Calculated properties

| crystal | space group | case | theory | remark | result | observed |
|---|---|---|---|---|---|---|
| Na2MnTeO6 | R3 | - | r²SCAN+rVV10 | - | largest on-site spin moment 2.640 Bohr magnetons | - |
| wurtzite InP | - | - | r2SCAN | - | mean atomic volume 25.7 Å³/atom | InP (F-43m): volume 25.03 Å³/atom (diffraction) |
| HfNbWC3 | P3m1 | - | r²SCAN+D3(BJ) | - | average DOS within approximately ±0.2 eV of the Fermi level 0.327 states/eV per atom | - |
| Ge7C | Pmm2 | Mn substituting for Ge (site 1 of 5), 1 in 56 | LDA | doubtful: it includes the strain energy of another functional's geometry | substitution energy E_sub 1.74 eV | - |
| CsK2PdF5 | P4/mbm | - | HSE06 | - | lattice constant a 7.425 Å; lattice parameter c 6.294 Å | - |
| trirutile ZnTa2O6 | - | Re-on-Ta substitution (Re_{Ta}), 1/8 substitution | HSE06 | doubtful | calculated maximum gap around the Fermi energy 1.341 eV | undoped ZnTa2O6 (Pbcn): band gap 4.36 eV |
| Cs2AgAuCl2Br4(100) surface | I4/mmm | 3.8 Å slab | HSEsol | - | calculated Eg (direct) 2.153 eV | - |
| Mn23C6 | Fm-3m | - | GAM | doubtful: it includes the strain energy of another functional's geometry | E_f 0.31 eV/atom | - |
| ordered In0.2Ga0.8P0.4Sb0.6 | Cm | - | LDA | - | average DOS within approximately ±0.4 eV of the Fermi level 0.064 states/eV per atom | - |
| Sr2MgSb2(100) surface | Cmc2_1 | 9.5 Å slab | HISS | - | calculated Eg (direct) 1.201 eV | - |
| V11Mo | Immm | neutral vanadium vacancy (Vac_{V}) (site 1 of 5), 24-atom supercell, Mo-rich conditions | r²SCAN-L | doubtful: it includes the strain energy of another functional's geometry | ΔEf 2.70 eV | - |
| MoB3 | R-3m | S-on-B substitution (S_{B}), 1/24 substitution | r2SCAN | - | average DOS within approximately ±0.4 eV of the Fermi level 0.231 states/eV per atom | - |
| ZrTiPd | P4/nmm | - | EAM (force field) | doubtful: it relaxed to a cell whose proportions differ from the given one's by over 8%; without LO-TO splitting | maximum zone-center phonon frequency (no LO-TO splitting) 237 cm-1 | - |
| HfZrNi2GaSb | Fdd2 | - | r2SCAN | - | mean atomic volume 17.8 Å³/atom | - |
| ordered CaY2Al0.5Ga0.5O | I4/mmm | - | HISS | - | polycrystalline transverse sound velocity 3.683 km s⁻¹; ΘD (elastic) 439.0 K | - |
| TlCrVI6(11-20) surface | P312 | 3.5 Å slab | PBEsol | - | net magnetic moment μ 0.67 Bohr magnetons per atom | - |
| Ca3RuFe2O9 | P-3m1 | - | r2SCAN | - | mean atomic volume 11.1 Å³/atom | - |
| Ge2O3 | R-3 | two-dimensional (2D) nanosheet, 1-layer | LDA | - | calculated Eg (direct) 3.959 eV | - |
| In4Al2P3SbAs2 | R3 | - | r2SCAN | - | directionally averaged hole effective mass (harmonic mean) 0.192 mₑ; excess enthalpy over a mechanical mixture of R3 In4Al2P3As3 and R3 In4Al2P3Sb3 6.701 meV per atom | - |
| Rb3KNa2Bi2 | P3m1 | Se substituting for Bi (site 1 of 2), 1 in 8 | r2SCAN | - | substitution energy E_sub -0.93 eV | - |
| PtPdAuBi | F-43m | neutral Pd vacancy, 32-atom cell, from the pure elements | PBEsol | - | ΔEf 0.28 eV | - |
| La2AlSi | P21/m | - | LDA | - | average DOS within approximately ±0.2 eV of the Fermi level 0.963 states/eV per atom | - |
| scheelite HfGeO4 | - | Ir-on-Hf substitution (Ir_{Hf}), 1/10 substitution | HSE06 | doubtful: two programs disagree under PBEsol | substitution energy E_sub 11.54 eV | - |
| Nb2Ru3Al(110) surface | P4/mmm | 8.7 Å slab | r2SCAN | doubtful | average DOS within approximately ±0.2 eV of the Fermi level 0.479 states/eV per atom | - |